Calculated properties

HSE gives inverse trirutile O₆V₂W (under uniaxial strain of -1.5% in the [100] direction) (remark: doubtful) a calculated VBM–CBM gap of 1.4 eV.
When O3ScY (phase not stated) is measured, the band gap is 5.8 eV (film, co-sputtered on Ge). HSE predicts that orthorhombic perovskite O₃ScY (under uniaxial strain of +1% in the [100] direction) has a calculated VBM–CBM gap of 6.3 eV.
In experiments on Ni3Ga (Cu3Au type, Pm-3m), the band gap is 0 eV (a metal, no gap). r²SCAN gives Ni3Ga in I4/mmm a calculated VBM–CBM gap of 0.0 eV.
B1WC gives orthorhombic AgC₄N₃ in Ima2, #46 a calculated VBM–CBM gap of 4.6 eV.
When BCo2 (I4/mcm) at ambient pressure is measured, the band gap is 0 eV (a metal, no gap). HSE predicts that tetragonal BCo₂ in I4/mcm, #140 (7.5 GPa) has a calculated VBM–CBM gap of 0.0 eV.
HISS predicts that C4H14F2CoN2O6 in P21/c has a calculated VBM–CBM gap of 6.5 eV.
HSE predicts that rhombohedral BaBi₂HfO₆ in R3, #146 (sheared by +1.5% between the [0001] and [1-100] axes) has a calculated VBM–CBM gap of 4.1 eV.
When B6Sr (Pm-3m) is measured, the band gap is 1.0 eV (cubic hexaboride (CaB6 type), 20 K, ARPES). rSCAN predicts that cubic B₆Sr in Pm-3m, #221 (remark: doubtful: so small a gap may close between the k-points) has a calculated VBM–CBM gap of 0.0 eV.
GGA-PBEsol predicts that monoclinic CdMg₃Se₆Zn₂ in Cm, #8 has a calculated VBM–CBM gap of 1.6 eV.
Measurements on unstrained Cl2CsHgNO3 (P63/mmc) find a band gap of 3.1 eV. HSE predicts that hexagonal Cl₂CsHgNO₃ in P6₃/mmc, #194 (biaxially strained by +0.5% in the (10-10) plane) has a calculated VBM–CBM gap of 4.6 eV.
TM predicts that tetragonal CuSiY in P4/nmm, #129 (3 GPa) has a calculated VBM–CBM gap of 0.0 eV.
RS-DDH gives monoclinic Ba₅N₂SSe in Cm, #8 (in the unit cell of Sr₅N₂SeS) a calculated VBM–CBM gap of 1.4 eV.